According to DFT (r2SCAN), the (100) facet of N1 Ti1 Zr2 (Immm, #71) (6.6 Å thick layer) has a density of states within about 0.2 eV of the Fermi level of 1.048 states/eV per atom.
According to HSE06+D3(BJ), substitutional Pb on the P site (next to 3 P) in P2 Se1 (P21/m, #11) (1-in-16 replacement) (remark: doubtful: it includes the strain energy of another functional's geometry) has a substitution energy of 1.14 eV.
At the rVV10 level, a 2D sheet of Ge1 I4 Pb1 (C2/m, #12) (2-layer) shows a cleavage energy of 0.27 J/m2.
According to rev-vdW-DF2, the (110) surface of LaY4Al5 (P4/mmm) (10.2 Å film) has a work function of 3.37 eV.
At the BEEF-vdW level, the (100) facet of Cu4 Ga4 Sr1 (I4/m, #87) (8.3 Å thick layer) (remark: doubtful: it includes the strain energy of another functional's geometry) shows a surface energy of 0.76 J/m2.
According to DD-r2SCANH, substitutional Al on the In site (site 1 of 2) in ordered In0.5Ga0.5N (Cc, #9) (1-in-12 replacement) has a calculated widest gap near the Fermi level of 2.107 eV and a calculated gap between filled and empty levels of 2.107 eV. In the lab, In0.5Ga0.5N (alloy, wurtzite, P63mc) shows a band gap of 1.75 eV (film, 295 K, optical absorption).
According to DFT-PBEsol, the neutral Pd vacancy (site 1 of 4) in Cr1 Pd9 Ta2 (P4/mmm, #123) (24 atoms/cell) has a density of states within about 0.4 eV of the Fermi level of 0.606 states/eV per atom, a spin polarisation near the Fermi level of 47.79 %, a net spin moment of the cell of 8.68 μB and a largest spin moment on one atom of 3.682 μB.
According to DFT (r2SCAN), a (100)-oriented film of Hf2 Si2 Ta1 (~14 Å thick, indexed on the ordered crystal's axes, outermost Hf replaced by Ti) has a net magnetic moment of 0.15 μB/atom.
According to hybrid DFT (HSE06), the (100) facet of Ba1 O3 Sr2 (Immm, #71) (7.4 Å thick layer) has a mean distance to the nearest neighbour of 2.376 Å, a distance between the film's outermost nuclei of 5.472 Å and a shortest distance between two atoms of 2.340 Å.
At the MACE-MPA-0 (machine-learned potential) level, AlIn3Ge4O14 (R-3m) shows a formation energy of -1.85 eV/atom.
At the r2SCAN+SOC level, substitutional N on the Se site in Ni3In2Se2 shandite (1-in-8 replacement) shows a density of states within about 0.4 eV of the Fermi level of 0.447 states/eV per atom.
At the PET-OMat-S (machine-learned potential) level, In3 Ni7 (C2/m, #12) shows a bulk modulus of 145 GPa.
At the DFT-PBEsol level, Gd2Sn2O7 (Fd-3m) shows a largest spin moment on one atom of 6.858 μB. In the lab, Gd2Sn2O7 (Fd-3m) shows an ordered moment of 6 μB (pyrochlore, for Gd, 0.1 K, powder neutron diffraction).
At the DFT (r2SCAN) level, the neutral Ta vacancy in Pt2 Ru1 Ta1 (P4/mmm, #123) (32 atoms/cell) shows a density of states within about 0.4 eV of the Fermi level of 0.623 states/eV per atom.
According to hybrid DFT (HSE06), Ti2Co3NiSi4 (C222) has a density of states within about 0.4 eV of the Fermi level of 0.386 states/eV per atom.
According to DFT (r2SCAN), the (100) facet of Ga1 Ir1 Zr4 (I422, #97) (6.6 Å thick layer) has a surface energy of 1.99 J/m2.
At the LDA (VWN) level, substitutional Pb on the Mo site in C11b MoGe2 (dopant: Pb, 20%) shows a density of states within about 0.4 eV of the Fermi level of 0.447 states/eV per atom.
According to HSEsol, the (100) facet of Ga1 N1 Sr1 (P4/nmm, #129) (5.7 Å thick layer) has a calculated band gap of 0.62 eV.
According to mBEEF, Cu8 Ni2 Rh1 Ru1 (I4/mmm, #139) has a density of states within about 0.4 eV of the Fermi level of 0.681 states/eV per atom, a spin polarisation near the Fermi level of -17.19 % and a largest spin moment on one atom of 1.495 μB.
At the SOGGA level, the (10-11) facet of Ni1 O3 Sn1 (R-3, #148) (8.6 Å thick layer) shows a net magnetic moment of 0.40 μB/atom.
According to MEAM (force field), Co4 Fe1 Ni1 (P3m1, #156) has a volume of 11.2 Å³/atom.
According to DFT-PBEsol, the (100) surface of Sn2SiGe3 (I-4m2) (8.4 Å film, hydrogen-capped) has an electron affinity of 3.77 eV.
According to optPBE-vdW, a 2D sheet of Br3 Pu1 (Cmcm, #63) (1 layer thick) (remark: doubtful) has a work function of 5.76 eV.
According to vdW-DF-C09, the (110) facet of Ag3 Ir1 Y4 (P4/mmm, #123) (12.4 Å thick layer) (remark: doubtful: it includes the strain energy of another functional's geometry) has a surface energy of 1.41 J/m2.
At the DFT (r2SCAN) level, the (001) facet of Cu2 V3 (I4/mmm, #139) (20.6 Å thick layer) shows a surface energy of 2.30 J/m2.
According to vdW-DF, the (100) facet of ordered In0.8Al0.2As0.2Sb0.8 (Imm2, #44) (9.0 Å thick layer) has an ionization energy of 4.58 eV.
According to hybrid DFT (HSE06), substitutional Cl on the O site in Ba2 In1 O6 Ru1 (Fm-3m, #225) (1-in-18 replacement) (remark: not the ground state) has a substitution energy of 2.02 eV.
At the hybrid DFT (HSE06) level, a neutral Ca-on-Sr antisite (site 1 of 2) in Ca1 Pb1 S4 Sr2 (P2/m, #10) (supercell size: 32 atoms, reference: pure elements) shows a formation energy of 0.02 eV.
At the hybrid DFT (HSE06) level, a (110) film of WIr3Co2 (about 8 Å thick (on the ordered crystal's own axes), with Ru for the outermost Co) shows a density of states within about 0.2 eV of the Fermi level of 0.534 states/eV per atom, a spin polarisation near the Fermi level of 2.62 % and a largest spin moment on one atom of 2.142 μB.
At the r2SCAN+SOC level, Cu3 Mo1 Pt6 W2 (Cmmm, #65) (remark: doubtful: it includes the strain energy of another functional's geometry) shows an energy of mixing from WPt2Cu and MoPt2Cu in the P4/mmm structure of -0.993 meV/atom.
At the SCAN+rVV10 level, the neutral Ir vacancy in Cu4 Ir1 Nb1 (F-43m, #216) (supercell size: 24 atoms, reference: pure elements) (remark: doubtful: it includes the strain energy of another functional's geometry) shows a formation energy of 3.73 eV.
At the DFT (r2SCAN) level, the (100) facet of As1 Cu1 Pd6 (I4/mmm, #139) (4.0 Å thick layer) shows a surface energy of 1.35 J/m2.